First-principles data

We ran MACE-MPA-0 (machine-learned potential) on rhombohedral V3Cr4 (space group R-3, no. 148) (uniaxial strain ε = +1% along [0001]) and found that its volume is 12.4 Å³/atom.
When trigonal BaYO6I (space group P312, no. 149) is calculated with DFT (PBEsol), the formation energy is -2.07 eV/atom.
We ran MACE-MPA-0 (machine-learned potential) on orthorhombic MnFe3CoNi3 (space group Imm2, no. 44) and found that its volume is 11.5 Å³/atom.
When rhombohedral B5Al3N4As4 (space group R3m, no. 160) is calculated with r2SCAN meta-GGA, the formation energy is -0.23 eV/atom.
When orthorhombic Hf3Pd4Si4 (space group Immm, no. 71) is calculated with SevenNet-l3i5 (machine-learned potential) (remark: without LO-TO splitting), the highest zone-center phonon is 389 cm-1.
When orthorhombic LiCa5Ag5Sn (space group Imm2, no. 44) is calculated with GAM (remark: doubtful: it includes the strain energy of another functional's geometry), the formation energy is -0.13 eV/atom.
We ran r2SCAN meta-GGA on FrKNaSb (space group P-3m1) and found that its elastic constant C13 is 7.26 GPa, its elastic constant C33 is 10.76 GPa, its elastic constant C44 is 7.89 GPa, its Poisson's ratio (Hill average) is 0.227, its longitudinal speed of sound in a polycrystal is 2.334 km/s and its transverse speed of sound in a polycrystal is 1.387 km/s.
In experiments on unstrained MnGaGe (Cu2Sb type, P4/nmm), the saturation moment per atom is 0.553 μB. We ran LDA+SOC on tetragonal MnGaGe (space group P4/nmm, no. 129) (ε_biax = +3.6% in the (001) plane) and found that its magnetic moment is 0.47 μB/atom.
When rhombohedral MoCo (space group R-3m, no. 166) is calculated with WC (remark: not the ground state), the magnetic moment is 0.28 μB/atom.
We ran r2SCAN+D3(BJ) on monoclinic PtNb2S6 (space group C2/m, no. 12) (ε_biax = +1.2% in the (001) plane) and found that its volume is 19.6 Å³/atom.
We ran DFT (PBEsol) on rhombohedral In3Al5As3Sb5 (space group R3m, no. 160) and found that its calculated band gap is 0.00 eV.
We ran DFT (PBEsol) on monoclinic PbCuF4 (space group C2/m, no. 12) (remark: doubtful) and found that its hole mass (harmonic mean over directions) is 1.972 m_e.
We ran r2SCAN meta-GGA on tetragonal TaCo6Cu (space group P4/mmm, no. 123) (uniaxial strain ε = +2% along [001]) and found that its density of states within about 0.2 eV of the Fermi level is 0.674 states/eV per atom, its spin polarisation near the Fermi level is -83.06 % and its largest spin moment on one atom is 1.793 μB.
We ran PBEsol+DMFT on BaPdF5 (space group Immm) (+1% biaxial strain in the (001) plane) and found that its largest lasting moment of a d shell in the paramagnet is 0.881 μB and its largest instantaneous moment of a d shell is 1.160 μB.
We ran r2SCAN+D3(BJ) on GaBr2I (space group C2/m) (remark: doubtful) and found that its hole mass (harmonic mean over directions) is 0.914 m_e.
We ran PBEsol+DMFT on CrMoS4Cl (space group P4/nmm) and found that its largest lasting moment of a d shell in the paramagnet is 3.300 μB and its largest instantaneous moment of a d shell is 3.513 μB.
When trigonal W2VS5Te (space group P3m1, no. 156) is calculated with SCAN+rVV10, the volume is 19.0 Å³/atom.
Experimentally, NiF2 (rutile with small orthorhombic distortion below TN, P42/mnm) has an ordered moment of 1.96 μB (single crystal, for Ni, 10 K, high-energy nonresonant magnetic x-ray diffraction). When PdF2-type nickel difluoride (parallel magnetic moments) is calculated with DFT (PBEsol), the largest spin moment on one atom is 1.694 μB.
When tetragonal Nb2MnIn (space group P4/mmm, no. 123) (ε_biax = -0.5% in the (001) plane) is calculated with MACE-MPA-0 (machine-learned potential), the volume is 17.4 Å³/atom.
We ran WC on rhombohedral silver antimony ditelluride and found that its density of states within about 0.2 eV of the Fermi level is 0.271 states/eV per atom, its mean Fermi velocity is 6.998 10⁵ m/s, its shear modulus (Hill average) is 23.70 GPa, its Young's modulus (Hill average) is 63.59 GPa, its energy relative to the Amm2 structure is -71.97 meV/atom and its Poisson's ratio (Hill average) is 0.342.
We ran MACE-MPA-0 (machine-learned potential) on rhombohedral Ni2CuIn4 (space group R-3m, no. 166) and found that its shear modulus (Hill average) is 24.10 GPa, its Young's modulus (Hill average) is 64.85 GPa, its elastic constant C11 is 96.16 GPa, its elastic constant C12 is 57.70 GPa, its elastic constant C13 is 53.10 GPa and its elastic constant C33 is 108.8 GPa.
When trigonal NbVInC (space group P-3m1, no. 164) is calculated with HSE06 hybrid DFT, the formation energy is -0.51 eV/atom.
We ran r2SCAN meta-GGA on rhombohedral Hf7Rh6 (space group R-3m, no. 166) and found that its calculated band gap is 0.00 eV.
We ran WC on Sn3Cd3STe5 (space group Cm) and found that its volume is 27.7 Å³/atom.
We ran DFT (PBEsol) on orthorhombic Sn2PbSi5 (space group Cmm2, no. 35) and found that its formation energy is 0.23 eV/atom.
We ran HSE06 hybrid DFT on tetragonal TiNb2WCo2 (space group I4mm, no. 107) (ε_biax = +1.5% in the (001) plane) and found that its volume is 14.9 Å³/atom.
We ran DD-r2SCANH on trigonal Ba3SrNb2O9 (space group P-3m1, no. 164) (under +6.75% shear between [0001] and [11-20]) and found that its calculated smallest direct gap is 5.115 eV.
When tetragonal AlSiTaO6 (space group P4_2nm, no. 102) is calculated with r2SCAN meta-GGA, the volume is 9.4 Å³/atom.
When Ti3Mo2Al (space group P4/mmm) (at 8 GPa) is calculated with v2-sregTM, the calculated band gap is 0.00 eV.
When RbCuCaS2 (space group Cmme) is calculated with r2SCAN meta-GGA, the calculated band gap is 2.73 eV.
We ran r2SCAN+rVV10 on triclinic C6H16CoN10O8 (space group P-1, no. 2) (ε_biax = +1.2% in the (001) plane) and found that its largest spin moment on one atom is 2.680 μB.
When rhombohedral Cr2Co2C (space group R-3m, no. 166) is calculated with r2SCAN meta-GGA, the density of states within about 0.2 eV of the Fermi level is 0.851 states/eV per atom, the spin polarisation near the Fermi level is -3.15 % and the largest spin moment on one atom is 1.920 μB.